Calculated properties

MS2 run on BrClNi, 2D form, two layers, turned 180°, Cl over Cl finished: maximum spin magnetic moment on a single atom = 1.587 Bohr magnetons
DFT-PBE run on C15 Co2Hf (space group Fd-3m, cubic) (remark: doubtful) finished: maximum spin magnetic moment on a single atom = 0.845 Bohr magnetons
DFT-r2SCAN run on half-Heusler BiGdPt finished: maximum spin magnetic moment on a single atom = 6.818 Bohr magnetons [experiment: ordered moment 7.6 μB (half-Heusler (MgAgAs type), for Gd, 0 K, neutron powder diffraction)]
DFT (LDA) run on B3Fe2Pt (space group Cmcm, orthorhombic) (remark: not the ground state) finished: maximum spin magnetic moment on a single atom = 0.575 Bohr magnetons
DFT-r2SCAN run on CsVBr3 (space group P63/mmc) (remark: not the ground state) finished: maximum spin magnetic moment on a single atom = 2.576 Bohr magnetons [experiment: ordered moment 1.8 μB (CsNiCl3 type, for V, extrapolated to 0 K, neutron diffraction)]
DFT-r2SCAN run on Br3Cs2I3V2 (space group P-3m1, trigonal), 2 + 2 superlattice (remark: not the ground state) finished: maximum spin magnetic moment on a single atom = 2.674 Bohr magnetons
PBE+D3(BJ) run on MnBi2Te4, sheet, two layers, parallel, Te over Te finished: maximum spin magnetic moment on a single atom = 4.059 Bohr magnetons, interlayer binding energy of the bilayer = 0.245 J/m^2
DFT-PBE run on KLaO6Ru2 (space group P4/mmm, tetragonal) (remark: doubtful) finished: maximum spin magnetic moment on a single atom = 0.198 Bohr magnetons
DFT (LDA) run on B6Fe4NiPt (space group Amm2, orthorhombic), 1 + 1 superlattice finished: maximum spin magnetic moment on a single atom = 0.695 Bohr magnetons
HSEsol run on O4VW (space group Pnc2, orthorhombic) finished: maximum spin magnetic moment on a single atom = 1.958 Bohr magnetons
rev-vdW-DF2 run on ClCrP, 2D form, two layers, turned 180°, P over Cl finished: maximum spin magnetic moment on a single atom = 2.348 Bohr magnetons, interlayer binding energy of the bilayer = 0.260 J/m^2
DFT-PBE run on CCrFeN (space group P3m1, trigonal), 4 + 4 superlattice (remark: doubtful) finished: maximum spin magnetic moment on a single atom = 2.091 Bohr magnetons
B3LYP+D3(BJ)-ATM run on hexagonal gadolinium oxide (space group P-3m1, trigonal) finished: maximum spin magnetic moment on a single atom = 6.840 Bohr magnetons
r2SCAN+rVV10 run on CsI3V (space group P6_3/mmc, hexagonal) finished: maximum spin magnetic moment on a single atom = 2.654 Bohr magnetons [experiment: ordered moment 1.6 μB (CsNiCl3 type, for V, extrapolated to 0 K)]
WC run on VTe2, sheet, two layers, parallel, Te over Te finished: maximum spin magnetic moment on a single atom = 0.983 Bohr magnetons
vdW-DF run on SeTeV, 2D form, two layers, parallel, Se over Te finished: maximum spin magnetic moment on a single atom = 0.981 Bohr magnetons
DFT-PBE run on NiPtFe2 (space group P4/mmm), 3 + 3 superlattice finished: maximum spin magnetic moment on a single atom = 2.851 Bohr magnetons
DFT-PBE run on CeCuSn (space group P6_3/mmc, hexagonal) finished: maximum spin magnetic moment on a single atom = 0.766 Bohr magnetons
DFT-HSE06 run on MnPb2Se2Te (space group P3m1, trigonal) finished: maximum spin magnetic moment on a single atom = 4.475 Bohr magnetons
r2SCAN+rVV10 run on GaGeNi6 (space group P4/mmm, tetragonal), 1 + 1 superlattice finished: maximum spin magnetic moment on a single atom = 0.316 Bohr magnetons
HSE06+D3(BJ) run on LaCeCl6 (space group P-6) finished: maximum spin magnetic moment on a single atom = 0.980 Bohr magnetons
DFT (LDA) run on half-Heusler BiDyPt finished: maximum spin magnetic moment on a single atom = 4.739 Bohr magnetons
PBE+D2 run on MnS2Zn (space group P3m1, trigonal) finished: maximum spin magnetic moment on a single atom = 4.168 Bohr magnetons
TPSS run on Al4Co2IrNi (space group P4/mmm, tetragonal), 1 + 1 superlattice (remark: doubtful) finished: maximum spin magnetic moment on a single atom = 0.650 Bohr magnetons